Simulation summary

Q: What does PBE+D3(BJ) give for Si incorporated on the Al sublattice (site 8 of 8) in Al$_{8}$Se$_{7}$S (Cm) (1/16 substitution)?
A: The substitutional energy is 1.7 eV.

Q: What does PBE0 give for PbSnSTe (R3m)?
A: The calculated widest DOS gap near the Fermi level E$_{F}$ is 1.239 eV and the calculated energy gap between occupied and unoccupied states is 1.239 eV.

Q: What does PBEsol give for CoNi$_{2}$Cu$_{3}$ (Pmmm)?
A: The net magnetic moment μ is 0.5 μB per atom.

Q: What does PBEsol give for BeCd$_{2}$HgSe$_{4}$ (Pmm2)?
A: The lattice constant a is 4.092 Å, the unit cell dimension b is 8.252 Å and the lattice parameter c is 5.936 Å.

Task: estimate the r2SCAN+rVV10 result for a neutral Si-on-Ge antisite (next to 3 Si and 1 Sn) in SnSi$_{2}$Ge$_{3}$ (P3m1) (vs. pure elements, 24 atoms/cell) (remark: doubtful: it includes the strain energy of another functional's geometry).
Answer: defect formation energy 0.1 eV

Q: What does HSE06@PBE give for the (110) zinc-blende InP surface (8.4 Å slab)?
A: The calculated E$_{g}$ is 1.8 eV.
Experiment gives bulk InP (sphalerite, F-43m) a band gap of 1.35 eV (at Γ).

Task: estimate the PBE result for a neutral Al-on-Ni antisite in NiAl$_{7}$ (P$\bar{1}$) (32-atom supercell, Ni-rich conditions) (remark: doubtful: it includes the strain energy of another functional's geometry).
Answer: defect formation energy 1.1 eV

Q: What does PBE give for a neutral O monovacancy (next to 1 Lu and 3 Y) in La$_{2}$Y$_{2}$Lu$_{2}$O$_{9}$ (P3m1) (vs. pure elements, 45 atoms/cell)?
A: The defect formation energy is 6.4 eV.

Q: What does PBE give for a neutral S vacancy in a sheet of Sn2SeS3 (36-atom cell)?
A: The geometric thickness (center to center of the outermost atoms) is 3.558 Å, the average outward displacement of the defect's nearest neighbors is 0.129 Å and the maximum change in position of a host atom is 0.584 Å.

Q: What does PBEsol give for Na incorporated on the Ca sublattice in CaMgC$_{2}$N$_{4}$ (C2/m) (1/4 substitution)?
A: The lattice constant a is 9.874 Å, the unit cell dimension b is 3.401 Å, the lattice parameter c is 6.037 Å, the ⟨d⟩ from the doped site to its 6 NNs is 2.460 Å and the volumetric strain based on volume per atom is -0.543 %.

Task: estimate the WC result for B1 TiC.
Answer: average volume per atom 10 A^3/atom
Experiment gives TiC (Fm-3m) a volume of 10.13 Å³/atom (diffraction).

Task: estimate the SevenNet-0 (machine-learned potential) result for the (010) Pt$_{2}$GeSi surface (P2$_{1}$/m) (5.5 Å slab).
Answer: specific surface energy 0.9 J m-2

Q: What does PBE give for a neutral Ti monovacancy in Ti$_{2}$Cd (I4/mmm) (27-atom host supercell)?
A: The density of states N(E) averaged over approximately E$_{F}$ ± 0.4 eV is 0.925 states/eV per atom.

Task: estimate the PBE result for the (11$\bar{2}$0) SnSiGe$_{2}$ surface (R3m) (H-capped slab of thickness 8.2 Å) (remark: doubtful: it includes the strain energy of another functional's geometry).
Answer: surface energy referenced to the bulk and molecular H$_{2}$ 0.215 J m-2

Q: What does LDA give for the (10$\bar{1}$0) RbC$_{8}$ surface (P6/mmm) (17.2 Å slab) (remark: doubtful: it includes the strain energy of another functional's geometry)?
A: The specific surface energy is 2.9 J m-2.

Task: estimate the PBE+D3(BJ) result for BiSbTe$_{3}$ (P2/m).
Answer: mean interlayer spacing ⟨d⟩ 10.03 Å

Q: What does PBEsol give for a neutral Te monovacancy in a sheet of GaTe (36-atom supercell, Te-rich conditions)?
A: The defect formation energy is 2.4 eV.

Q: What does LDA give for a film with its surfaces parallel to the (111) planes of Cu (t ≈ 10 Å, outermost Cu atoms replaced with Ni)?
A: The density of states N(E) averaged over approximately E$_{F}$ ± 0.2 eV is 0.999 states/eV per atom.

Q: What does PBEsol give for the (11$\bar{2}$0) HgZnS$_{2}$ surface (R3m) (5.9 Å slab)?
A: The calculated direct band gap is 1.555 eV.

Q: What does LDA give for Pb$_{2}$SeTe (R$\bar{3}$m)?
A: The calculated E$_{g}$ is 0.3 eV.
When PbSe0.5Te0.5 (alloy, Fm-3m) is measured, the band gap is 0.3 eV (300 K, optical gap).

Task: estimate the MACE-MPA-0 (machine-learned potential) result for KRbHg$_{7}$ (P3m1).
Answer: formation energy from the elements -0.2 eV per atom

Q: What does PET-MAD-S 1.6 (machine-learned potential) give for Sn5SiGe6 (P31m)?
A: The formation energy from the elements is 0.0 eV per atom.

Task: estimate the r²SCAN result for a (110) film of MnFePdSi (about 8 Å thick, with Co for the outermost Fe).
Answer: density of states N(E) averaged over approximately E$_{F}$ ± 0.2 eV 0.409 states/eV per atom, spin polarization around the Fermi energy 13.22 % and largest atomic spin magnetic moment 3.954 μB

Task: estimate the r²SCAN result for a neutral Cl monovacancy in CsRbClI (P4mm) (vs. pure elements, 32 atoms/cell).
Answer: defect formation energy 4.5 eV

Q: What does AM05 give for the (110) surface of NiAgCu2Al2 (P4mm) (4.3 Å film)?
A: The electron work function is 4.5 eV.

Task: estimate the HSE06 result for CuAlI$_{4}$ (C2/m).
Answer: calculated direct band gap 1.827 eV

Task: estimate the PBE+D3(BJ) result for Se incorporated on the Te sublattice in TaTe$_{2}$ (P6$_{3}$/mmc) (1/16 substitution) (remark: doubtful: the cells may differ in a second way, such as a distortion that only some of them made, so their differences needn't come from the stated change).
Answer: lattice constant a 3.633 Å, lattice parameter c 13.04 Å and volumetric strain based on volume per atom -0.870 %

Q: What does PBEsol give for Ga incorporated on the Ge sublattice in Sr$_{2}$Ni$_{2}$SiGe (Pmm2) (1/4 substitution)?
A: The density of states N(E) averaged over approximately E$_{F}$ ± 0.4 eV is 0.793 states/eV per atom.

Q: What does HSE06@PBE give for hexagonal CdS?
A: The calculated direct band gap is 2.125 eV.
As measured, it has a band gap of 2.42 eV.

Task: estimate the HSE06@PBE result for a two-dimensional (2D) nanosheet of InGaSSe (Cm) (thickness of 2 layers).
Answer: calculated E$_{g}$ 2.0 eV

Q: What does LDA give for a sheet of MoSeTe (P63mc) (2 layers)?
A: The calculated E$_{g}$ is 0.7 eV.

Q: What does PBEsol give for the (110) B2 CoFe surface (9.9 Å slab)?
A: The electron work function is 5.0 eV.